Crystal; Symmetry; Case; Method; Cell volume per atom [Å^3/atom]; expt.
Rb4TiPtH12; P-3m1, No. 164; -; PET-MAD-S 1.6+D3(BJ) (machine-learned potential); 15.3; -
SnWO5; Pmm2, No. 25; under 4 GPa; PBEsol; 13.7; -
Ca2In3As3; P4mm; -; PBEsol; 23.1; -
TaHfSe4; P2/m, No. 10; -; LDA; 21.7; -
Na2NiF6; Fm-3m, No. 225; -; CHGNet 0.3.0 (machine-learned potential); 12.3; -
Cr4ZnSiC2; P-6m2, No. 187; (0001) plane strained biaxially by -1.6%; PBEsol; 10.3; -
NaLa4FeO8; Cmmm, No. 65; -; PBE+U; 14.4; -
Hf2ZrSiO8; I-4m2, No. 119; (001) plane strained biaxially by +0.75%; PET-OMat-S (machine-learned potential); 12.4; -
InVTe3; P3m1, No. 156; (0001) plane strained biaxially by -2%; PBE+D3(BJ); 28.6; -
VWN2; Pmm2, No. 25; -2.4% [001] uniaxial strain; LAK; 9.4; -
rock-salt ScAs; Fm-3m; -; LDA; 19.3; volume = 20.39 Å³/atom (diffraction)
SrAl2Si2; P-3m1, No. 164; under 1 GPa; PW91; 22.4; -
MgY2Ge2; P4/mbm, No. 127; -; PBEsol; 21.7; -
Ba2HgFeS4; P4/mmm, No. 123; (110) plane strained biaxially by +1%; SevenNet-l3i5 (machine-learned potential); 30.0; -
Nb3V2N5; R-3m, No. 166; -; PBE; 10.0; -
InAlO3; R32, No. 155; +1.5% [1-100] uniaxial strain; PET-MAD-S 1.6 (machine-learned potential); 10.6; -